| Formula | Symmetry | System | Functional | Remark | Result | experimental value |
|---|---|---|---|---|---|---|
| C14 HfAl2 | P63/mmc | (10-10) surface, 9.0 Å film | DFT-LDA | doubtful: it includes the strain energy of another functional's geometry | surface energy 1.9 J/m^2 | - |
| ordered Ge₀.₇₅Sn₀.₁₂₅Si₀.₁₂₅ | Pm | - | DFT (PBEsol) | - | mean atomic volume 24 Å³ per atom | - |
| WMo2S3Se3 | Cm | - | HSE06@PBE | - | calculated band-gap energy 1.2 eV | - |
| Ge8 Pb1 Si3 Sn2 | Cm | - | PET-OMat-S (machine-learned potential) | - | bulk elastic modulus 52 GPa | - |
| Ca2Nb2O7 | Fd-3m | Ta substituting for Nb, 1 in 8 | DFT (PBEsol) | doubtful | energy of substitution -0.6 eV | - |
| ordered Sc₀.₅In₀.₅N | Pmmn | - | PET-MAD-S 1.6 (machine-learned potential) | - | ΔH_f -1.1 eV/atom | - |
| Ge2 Mo1 Si4 W2 | Cm | Ga dopant on a Si site (next to 2 Ge, 3 Mo, 3 Si and 2 W), 1 of 12 replaced | DFT (PBEsol) | - | near-Fermi-level density of states (DOS, window half-width ≈ 0.4 eV) 0.201 states/eV per atom | - |
| PdPtSbBi | P3m1 | - | MACE-MPA-0 (machine-learned potential) | - | ΔH_f -0.4 eV/atom | - |
| rock-salt YN | - | neutral Li interstitial, 32 atoms/cell | DFT-LDA | doubtful | net spin magnetic moment per cell 0.000 μB; maximum local spin moment 0.000 μB | - |
| GeSb2Se2Te2 | R-3m | P substituting for Se, 1 in 8 | DFT (PBEsol) | - | unit-cell edge length a 4.082 Å; c-axis length 37.81 Å; average distance from the dopant site to its 6 nearest neighbors 2.815 Å; volume change per atom -1.107 % | - |
| cubic ZnS | - | neutral H interstitial, 32 atoms/cell | mBJ | - | net spin magnetic moment per cell 1 μB; maximum local spin moment 0.311 μB | - |
| Ge1 S1 Se1 | P3m1 | atomically thin sheet, 1-layer-thick film | DFT-LDA | - | cleavage energy E_cl 0.2 J/m^2 | - |
| Mo1 Se1 Te1 | P6₃mc | atomically thin sheet, 1-layer-thick film | HSE06@PBE | doubtful | VBM depth below vacuum 4.9 eV | - |
| IrO2 | P42/mnm | (001) surface, 6.4 Å film | MACE-MPA-0 (machine-learned potential) | - | surface energy 2.0 J/m^2 | - |
| 2H-InAs(101̄0) surface | - | 7.4 Å thick film | DFT (PBEsol) | - | VBM depth below vacuum 4.9 eV | InAs (F-43m): ionisation energy = 5.3 eV (photoemission threshold) |
| ordered In₀.₂₅Ga₀.₇₅Te₀.₂₅Se₀.₇₅ | P3m1 | neutral Se-site vacancy (site 1 of 3), 32-atom supercell, -2.4% in-plane biaxial strain, (0001)-oriented in the ordered crystal's frame, pure-element reservoirs | DFT-LDA | doubtful: it includes the strain energy of another functional's geometry | energy of formation 3.1 eV | - |
| WVS₄ (tungsten vanadium sulfide) | P6̄m2 | Ta dopant on a W site, 1 of 4 replaced | DFT (r2SCAN) | - | near-Fermi-level density of states (DOS, window half-width ≈ 0.4 eV) 0.266 states/eV per atom; spin polarisation near the Fermi level -24.80 %; net spin magnetic moment per cell 3.883 μB; maximum local spin moment 0.893 μB | - |
| BiVC₂ (bismuth vanadium carbide) | P3m1 | atomically thin sheet, 1-layer-thick film | PBE+D3(BJ) | doubtful | cleavage energy E_cl 0.6 J/m^2 | - |
| FeAs2 | Pnnm | Mn substituting for Fe, 1 in 8 | DFT-LDA | - | calculated electronic gap between occupied and empty levels 0.000 eV | - |
| Cu₄Al₃ intermetallic | C2/m | (100) surface, 8.4 Å thick film | DFT (r2SCAN) | - | near-Fermi-level density of states (DOS, window half-width ≈ 0.2 eV) 0.302 states/eV per atom | - |
| CsGaSe₃ (cesium gallium selenide) | P2₁/c | (010) surface, 6.4 Å thick film | vdW-DF-cx | - | VBM depth below vacuum 4.1 eV | - |
| 3C-Ag | - | substitutional Ni atom, 1 of 27 replaced | DFT (PBE) | doubtful | near-Fermi-level density of states (DOS, window half-width ≈ 0.4 eV) 0.316 states/eV per atom | - |
| Al1 In1 N1 Sb1 | R3m | neutral N-site vacancy, relative to the pure elements, supercell of 28 atoms | DFT-LDA | - | energy of formation 0.2 eV | - |
| HfO₂ (hafnium oxide) | - | (001) surface slab, roughly 8 angstroms thick | DFT (PBEsol) | - | E_vac − E_CBM 2.0 eV | - |
| α-SnO | P4/nmm | atomically thin sheet, 4 ML | DFT (r2SCAN) | - | VBM depth below vacuum 4.3 eV | SnO (P4/nmm): ionisation energy = 4.65 eV (film, p-type, measured in air, photoelectron spectroscopy in air) |
| CsI₃ (cesium iodide) | Pnma | (010) surface, 6.8 Å thick film | PBE0@PBE | - | calculated smallest direct gap 3.558 eV | bulk CsI3 (Pnma): band gap = 1.79 eV (single crystal) |
| rock-salt SrSe | Fm-3m | (110) surface, 19.7 Å film | DFT (PBEsol) | - | VBM depth below vacuum 4.1 eV | - |
| TiVC₂ (titanium vanadium carbide) | R3̄m | (101̄0) surface, 3.5 Å thick film | DFT (PBE) | - | surface energy 2.8 J/m^2 | - |
| MnFe₂Co₂ intermetallic | Imm2 | (010) surface, 3.5 Å thick film | DFT-LDA | doubtful: it includes the strain energy of another functional's geometry | surface energy 3.9 J/m^2 | - |
| ordered Sn₀.₂₅Ge₀.₂₅Si₀.₅O₂ | Cmm2 | neutral O-site vacancy (next to 1 Ge and 2 Si), relative to the pure elements, supercell of 24 atoms | RPBE+D3 | doubtful: it includes the strain energy of another functional's geometry | energy of formation 4.3 eV | - |
| Nb1 S4 Sb1 | P6̄m2 | - | DFT-LDA | - | near-Fermi-level density of states (DOS, window half-width ≈ 0.4 eV) 0.603 states/eV per atom | - |
| C1 Hf3 N2(001) surface | Immm | 9.6 Å thick film | DFT (PBEsol) | - | work function φ 2.9 eV | - |